Within WC, Fe substituting for Zn (site 1 of 2) in MgCd3Zn2O6 in Pm (1 in 4) (remark: doubtful: the moment doesn't fit the electron count, so bands are partly filled on this k-mesh) is found to have a total spin magnetic moment of the cell of 4.794 μ_B and a largest atomic spin magnetic moment of 3.832 μ_B. The (11-20) face of Au1 Ni1 Sb1 Sn1 in P3m1, No. 156 (10.3 Å thick film) was studied in optB86b-vdW, where its workfunction equals 4.7 eV. Within OFR2, a neutral magnesium vacancy (V_{Mg}) (7-fold site) in Ag2 Mg4 Pd1 in R-3m, No. 166 (calculated in a cell of 28 atoms) is found to have a DOS within ~0.4 eV of EF of 0.361 states/eV per atom. Within BLYP, C1 Mo6 N7 Nb2 in P3m1, No. 156 is found to have a DOS within ~0.4 eV of EF of 0.364 states/eV per atom. Ge4 Se3 Te1 Zn4 in P3m1, No. 156 was studied in DFT-LDA, where its computed band gap Eg equals 0.0 eV. Measurements on undoped MgTe (F-43m) find a band gap of 3.67 eV (2 K). Within PBEsol0, a hafnium-on-magnesium substitution (Hf_{Mg}) in B3 MgTe (1 in every 16 substituted) is found to have a computed largest gap near EF of 2.460 eV, a computed HOMO-LUMO gap of 1.456 eV, a total spin magnetic moment of the cell of 2 μ_B and a largest atomic spin magnetic moment of 1.089 μ_B. Within r2SCAN+rVV10+SOC, Sn substituting for Al in Ni4Cu3Al in Pmm2 (1 in 4) (remark: doubtful: it includes the strain energy of another functional's geometry) is found to have an energy of substitution of 1.8 eV. Within BLYP, a neutral oxygen interstitial (Oᵢ) in Au1 O2 Y1 in P6₃/mmc, No. 194 (32-atom cell, chemical potentials of the pure elements) (remark: doubtful: it includes the strain energy of another functional's geometry) is found to have an E_f of 0.3 eV.